{"compound": "scheelite-type PbWO4", "space_group": "#88", "system": "(001) surface plane, slab thickness = 5.8 Å", "method": "HSE06@PBE", "remark": "doubtful: the step to a band edge, which was taken from another method's bands, may not hold here", "calculated band gap [eV]": 3.95, "observed": "bulk PbWO4 (I41/a): optical gap = 4.3 eV (exciton peak from polarized reflectivity)"}
{"compound": "Ti8C5", "space_group": "#166", "system": "N dopant on a C site (N_C) (site 2 of 3), 1 out of 10", "method": "DFT (PBEsol)", "mean density of states in a window of roughly ±0.4 eV centred on EF [states/eV per atom]": 0.485}
{"compound": "CoAuTl2Al2", "space_group": "R-3m", "system": "(11-20) surface, 6.3 Å film", "method": "DFT (PBEsol)", "remark": "doubtful: it includes the strain energy of another functional's geometry", "specific surface energy [J/m²]": 1.10}
{"compound": "wurtzite ZnS", "space_group": "#186", "method": "HSE06@PBE", "calculated direct gap Eg,dir [eV]": 3.215, "observed": "band gap = 3.91 eV (2H, 2 K, gap at Gamma)"}
{"compound": "ordered BiSbSe0.5Te2.5", "space_group": "#8", "method": "r2SCAN meta-GGA", "remark": "doubtful: the gap is so narrow that the bands may be inverted", "conduction-band effective mass [m₀]": 0.16}
{"compound": "LaYCl6", "space_group": "P-6", "system": "neutral O interstitial, 24-atom cell, from the pure elements", "method": "DFT (PBEsol)", "E_f [eV]": 0.48}
{"compound": "SnPt2Se6", "space_group": "R-3", "system": "neutral Pt-on-Se antisite, 36-atom cell", "method": "PBE+D3(BJ)", "mean radial displacement of the defect's first coordination shell (positive outward) [Å]": -0.125, "maximum host-atom displacement [Å]": 0.256}
{"compound": "La2Rh2Cd", "space_group": "#127", "system": "(100) surface plane, slab thickness = 7.6 Å", "method": "MACE-MPA-0 (machine-learned potential)", "specific surface energy [J/m²]": 0.87}
{"compound": "BiSbI6", "space_group": "#146", "system": "sheet, layer number N = 1", "method": "PBE+D3(BJ)", "cleaving energy [J/m²]": 0.21}
{"compound": "hcp Co", "system": "Pd on a lattice site (Pd_Co), 1 out of 36", "method": "DFT (PBEsol)", "length of lattice vector a [Å]": 2.470, "unit-cell edge length c [Å]": 3.985, "average distance from the dopant site to its 12 nearest neighbors [Å]": 2.503, "ΔV_atom/V_atom [%]": 1.362}
{"compound": "Al2GaP3O12", "space_group": "C2", "method": "DFT (PBE)", "calculated band gap [eV]": 4.97}
{"compound": "AgCuAl", "space_group": "#107", "system": "(100) surface plane, slab thickness = 7.9 Å", "method": "EAM (force field)", "specific surface energy [J/m²]": 1.27}
{"compound": "Ta3Ge5Si", "space_group": "C2", "method": "DFT (PBE)", "E_form [eV/atom]": -0.25}
{"compound": "CrB-type NiB", "system": "(100) surface plane, slab thickness = 5.8 Å", "method": "DFT (PBE)", "remark": "doubtful: it includes the strain energy of another functional's geometry", "specific surface energy [J/m²]": 2.22}
{"compound": "spinel Si3N4", "method": "MACE-MPA-0 (machine-learned potential)", "volume per atom [Å³ per atom]": 8.5, "observed": "Si3N4 (P63/m): volume = 10.39 Å³/atom (200 K, diffraction)"}
{"compound": "Ti7Nb3Si6", "space_group": "#189", "system": "Hf dopant on a Ti site (Hf_Ti) (15-fold site), 1 out of 14", "method": "r2SCAN meta-GGA", "length of lattice vector a [Å]": 7.481, "unit-cell edge length c [Å]": 5.113, "average distance from the dopant site to its 15 nearest neighbors [Å]": 3.047, "ΔV_atom/V_atom [%]": 0.776}